Cu$_2$PbZrS$_4$ in Pm, no. 6
functional: PET-OMat-S (machine-learned potential)
bulk modulus: 60 GPa

AlB$_5$N$_5$P in Cm, no. 8
functional: PET-MAD-S 1.6+D3(BJ) (machine-learned potential)
bulk modulus: 79 GPa

SnIn2GeO6 in R3
functional: SevenNet-l3i5 (machine-learned potential)
bulk modulus: 125 GPa

ScInAl$_2$N$_4$ in P4/mmm, no. 123
functional: PET-OMat-S+D3(BJ) (machine-learned potential)
bulk modulus: 209 GPa

LiGa in Fd$\bar{3}$m, no. 227
functional: DFT (PBEsol)
bulk modulus: 48 GPa

TiVSi$_2$ in Pmmm, no. 47
functional: PET-OMat-S (machine-learned potential)
bulk modulus: 147 GPa

fluorite-type Al$_2$Cu in Fm$\bar{3}$m, no. 225
functional: DFT (PBEsol)
bulk modulus: 103 GPa
measured: Al2Cu (I4/mcm): bulk modulus 117 GPa (powder, equation of state fit)

In$_3$P$_2$As in Imm2, no. 44
functional: PET-OMat-S+D3(BJ) (machine-learned potential)
bulk modulus: 61 GPa

In$_2$AlAs$_3$ in P3m1, no. 156
functional: SevenNet-0 (machine-learned potential)
bulk modulus: 50 GPa

Ge2TeS in P4/mmm
functional: PET-OMat-S (machine-learned potential)
bulk modulus: 52 GPa

TiTaCo$_6$ in P4/mmm, no. 123
functional: EAM (force field)
bulk modulus: 185 GPa

Hf$_2$VWMn$_4$ in R$\bar{3}$m, no. 166
functional: PET-OMat-S (machine-learned potential)
bulk modulus: 192 GPa

Cu$_2$InAlO$_4$ in P$\bar{3}$m1, no. 164
functional: r2SCAN+D3(BJ)
bulk modulus: 161 GPa

Al$_3$N$_2$P in P3m1, no. 156
functional: MACE-MPA-0 (machine-learned potential)
bulk modulus: 141 GPa

GaH$_2$F in P4/mmm, no. 123
functional: PW91
bulk modulus: 63 GPa

ScIn3O6 in R3
functional: DFT (PBE)
bulk modulus: 152 GPa

Ti2CrN3 in P-3m1
functional: MACE-MPA-0 (machine-learned potential)
bulk modulus: 243 GPa

B2 CoFe in Pm-3m
functional: MACE-MPA-0 (machine-learned potential)
bulk modulus: 212 GPa
measured: bulk modulus 188 GPa (300 K)

Ti$_6$GaAlC$_2$ in P4/mmm, no. 123
functional: MACE-MPA-0 (machine-learned potential)
bulk modulus: 159 GPa

Y$_3$AlO$_6$ in Cm, no. 8
functional: MACE-MPA-0 (machine-learned potential)
bulk modulus: 72 GPa

MnCoPdCu in Pmm2, no. 25
functional: MACE-MPA-0 (machine-learned potential)
bulk modulus: 146 GPa

Sn4SeSTe2 in P2/m
functional: MACE-MPA-0 (machine-learned potential)
bulk modulus: 43 GPa

SiGe in Pmma
functional: GFN1-xTB (tight binding)
bulk modulus: 77 GPa

IrPt$_2$NiSi$_4$ in Pm, no. 6
functional: MACE-MPA-0 (machine-learned potential)
bulk modulus: 183 GPa